| compound | symmetry | method | remark | result | experiment |
|---|---|---|---|---|---|
| CdVO3 | P21/c | r2SCAN+U | - | max. atomic moment 0.85 μB; saturation magnetization 0.22 T; ferromagnetic stabilization energy relative to the lowest competing magnetic order 18.3 meV per magnetic atom | CdVO3 (Pnma): net moment 0.2 μB/atom (roughly, at 2 K, by SQUID magnetometry, on a polycrystal) |
| Gd2Te2Se | R-3m | r2SCAN meta-GGA | - | max. atomic moment 7.03 μB; saturation magnetization 0.00 T; ferromagnetic stabilization energy relative to the lowest competing magnetic order -4 meV per magnetic atom | - |
| TiVSe4 | P2/m | r2SCAN+rVV10 | - | max. atomic moment 1.32 μB; saturation magnetization 0.11 T; magnitude of the spin polarization at the Fermi level 59 %; ferromagnetic stabilization energy relative to the lowest competing magnetic order 5 meV per magnetic atom | - |
| NiCu2Au13 | I4/mmm | r2SCAN meta-GGA | the magnetic order is undecided | max. atomic moment 0.25 μB; saturation magnetization 0.01 T; magnitude of the spin polarization at the Fermi level 0.00 %; ferromagnetic stabilization energy relative to the lowest competing magnetic order 0.0 meV per magnetic atom | - |